Rb3Ti3Te11 (P21/c): calculated and measured properties

Volume
- calculated, r2SCAN+rVV10: 34.91 Å³/atom
- measured: 34.52 Å³/atom (153 K, diffraction)